Computed values

* Ca3Co2O6 (space group No. 167): DFT (r2SCAN) cell volume per atom 11.2 Å³/atom
* Lu2S3 (space group No. 166): rev-vdW-DF2 cell volume per atom 24.8 Å³/atom
* Rh2RuAl4 (space group No. 160): DFT (r2SCAN) cell volume per atom 14.4 Å³/atom
* Sr3NiN3 (space group No. 63): DFT (r2SCAN) cell volume per atom 17.7 Å³/atom
* C2F3N (space group P21/c), at 1.5 GPa: MACE-MPA-0+D3(BJ) (machine-learned potential) cell volume per atom 12.8 Å³/atom
* Ni2PdAl (space group No. 123): DFT (r2SCAN) cell volume per atom 12.2 Å³/atom
* CaZnGa3 (space group No. 119): DFT (r2SCAN) cell volume per atom 19.1 Å³/atom
* Mo2C (space group I4/mcm): DFT (r2SCAN) cell volume per atom 11.7 Å³/atom
* W2Pt2Se5Te3 (space group No. 156): r²SCAN+rVV10 cell volume per atom 23.5 Å³/atom
* MnPd3Zn4 (space group P4/mmm), +1% biaxial strain in the (001) plane: DFT (PBEsol) cell volume per atom 13.6 Å³/atom
* ordered In0.5Al0.5As (space group No. 156): DFT (r2SCAN) cell volume per atom 25.5 Å³/atom
* Ru2As2TeSe (space group No. 2): hybrid DFT (HSE06) cell volume per atom 18.4 Å³/atom
* Bi2SiN2O2 (space group No. 164): DFT (PBEsol) cell volume per atom 16.7 Å³/atom
* LaYScAlO6 (space group R3): DFT (r2SCAN) cell volume per atom 12.4 Å³/atom
* CoTiO3 (space group No. 62): PET-OMat-S (machine-learned potential) cell volume per atom 10.2 Å³/atom [measured: CoTiO3 (R-3): volume = 10.27 Å³/atom (diffraction)]
* Ba2TiTaO6 (space group No. 225): DFT (r2SCAN) cell volume per atom 13.3 Å³/atom